First-principles data

| crystal | space group | case | experiment | functional | remark | result |
|---|---|---|---|---|---|---|
| Zr2CuAu3 | P4mm, tetragonal | - | - | MACE-MPA-0 (machine-learned potential) | - | shear modulus (Hill average) 23.03 GPa; Young's modulus (Hill average) 65.46 GPa; elastic constant C11 139.1 GPa; elastic constant C12 137.6 GPa; elastic constant C13 117.4 GPa; elastic constant C33 257.1 GPa |
| pyrite LiO2 | - | - | LiO2 (Fm-3m): volume = 8.59 Å³/atom (diffraction) | PET-MAD-S 1.6 (machine-learned potential) | - | volume 9.1 Å³ per atom |
| Sn2Cd3S2Se3 | R3m, rhombohedral | - | - | AM05 | - | density of states within about 0.2 eV of the Fermi level 0.066 states/eV per atom |
| ordered Cd0.375Zn0.625Te | R3m, rhombohedral | at 4.5 GPa | - | bond-order (force field) | - | volume 27.4 Å³ per atom |
| YCo3 | R-3m, rhombohedral | - | a = 5.02, c = 24.4 Å (diffraction) | GGA-PBEsol | - | lattice constant a 4.902 Å; lattice constant c 24.04 Å; density 7.939 g/cm³; mean distance to the nearest neighbour 2.512 Å; shortest distance from Co to its first shell of neighbours 2.395 Å; longest distance from Co to its first shell of neighbours 2.498 Å |
| MoPtTi | Cmmm, orthorhombic | - | - | HSE06 hybrid DFT | - | formation energy -0.48 eV per atom |
| SiO2 | I41/amd, tetragonal | -1% uniaxial strain along [100] | unstrained SiO2 (amorphous, fused quartz fiber): density = 2.2 g/cm³ | r2SCAN meta-GGA | - | lattice constant c 42.14 Å; density 1.675 g/cm³; mean distance to the nearest neighbour 1.609 Å; shortest distance from O to its first shell of neighbours 1.598 Å; longest distance from O to its first shell of neighbours 1.623 Å; mean transverse strain 0.295 % |
| SnC2N2Se2 | P-1, triclinic | at 2 GPa | - | HSE06 hybrid DFT | - | theoretical smallest direct gap 2.834 eV |
| CuScS2 | P-4m2, tetragonal | on the lattice of CuInS2 | - | r2SCAN meta-GGA | - | onset of strong absorption (10 per μm) 2.206 eV; reflectance at 589 nm 34.17 %; refractive index at 589 nm 3.800; extinction coefficient at 589 nm 0.221; refractive index at 193 nm 1.715; extinction coefficient at 193 nm 1.449 |
| YScAl2N4 | I-4m2, tetragonal | - | - | RPA@r²SCAN | - | formation energy -1.48 eV per atom |
| TaPd6Sb | P4/mmm, tetragonal | - | - | HSE06 hybrid DFT | - | elastic constant C33 233.5 GPa; elastic constant C44 37.96 GPa; Poisson's ratio (Hill average) 0.371; longitudinal speed of sound in a polycrystal 4.480 km/s; transverse speed of sound in a polycrystal 2.030 km/s; elastic Debye temperature 272.2 K |
| NbSi2 | Cmcm, orthorhombic | - | NbSi2 (P6222): shear modulus = 153.2 GPa (single crystal, resonant ultrasound spectroscopy), Young's modulus = 362.8 GPa; NbSi2 (P6422): Poisson's ratio = 0.18 (single crystal, isotropic average of resonant ultrasound elastic constants) | GGA-PBEsol | - | density of states within about 0.2 eV of the Fermi level 0.424 states/eV per atom; shear modulus (Hill average) 88.40 GPa; Young's modulus (Hill average) 225.4 GPa; Poisson's ratio (Hill average) 0.275; longitudinal speed of sound in a polycrystal 7.138 km/s; transverse speed of sound in a polycrystal 3.976 km/s |
| ZrTa2Fe3 | P4/mmm, tetragonal | +2.4% biaxial strain in the (001) plane | - | SCAN | - | density of states within about 0.2 eV of the Fermi level 0.610 states/eV per atom; spin polarisation near the Fermi level 54.15 %; largest spin moment on one atom 1.423 μB |
| Ti5Fe4Ir | P4/mmm, tetragonal | - | - | r2SCAN meta-GGA | doubtful | density of states within about 0.2 eV of the Fermi level 0.553 states/eV per atom; spin polarisation near the Fermi level 5.05 %; shear modulus (Hill average) 73.38 GPa; Young's modulus (Hill average) 155.8 GPa; elastic constant C11 193.3 GPa; elastic constant C12 -1.61 GPa |
| CO2 | P42/mnm, tetragonal | at 0.5 GPa | CO2 (Pa-3) at ambient pressure: volume = 14.82 Å³/atom (150 K, diffraction) | HSE06+D3 | - | volume 14.3 Å³ per atom |
| ZnIn2SnN4 | Pm, monoclinic | - | - | DFT-LDA | - | volume 14.2 Å³ per atom |